Simulation summary

Ag3SO4F in P-43m, cubic was studied in HISS, where its volume equals 14.1 Å³/atom.
Ir2ZnAl in Fm-3m was studied in vdW-DF-cx, where its volume equals 13.5 Å³/atom.
Within LDA, HfTi3Si2C6 in P3m1, trigonal (+1.5% (0001) biaxial strain) is found to have a volume of 12.4 Å³/atom.
CsRbTe2 in Pmc21, orthorhombic was studied in SCAN+rVV10, where its volume equals 41.8 Å³/atom.
Ir3WO8 in Immm, orthorhombic was studied in HSE06, where its volume equals 10.8 Å³/atom.
Within PBEsol, K4Ga3BC4 in Imm2, orthorhombic is found to have a volume of 16.1 Å³/atom.
Within BEEF-vdW, Y2CuIn in P4/mmm, tetragonal is found to have a volume of 24.2 Å³/atom.
Ga2AlPAs2 in P3m1, trigonal (pressure: 8 GPa) was studied in SevenNet-l3i5 (machine-learned potential), where its volume equals 20.5 Å³/atom.
Within PBEsol, ε-tantalum mononitride in P-62m, hexagonal (pressure: 2 GPa) is found to have a volume of 11.1 Å³/atom. In the lab, TaN (P-62m) at ambient pressure shows a volume of 11.34 Å³/atom (diffraction).
Within r2SCAN, RuPtCoNi5 in P4/mmm, tetragonal is found to have a volume of 11.8 Å³/atom.
Mg2Zn4Se5Te in P3m1, trigonal was studied in r2SCAN+SOC, where its volume equals 24.9 Å³/atom.
Within PBEsol, ZnAsP in Cm, monoclinic is found to have a volume of 17.2 Å³/atom.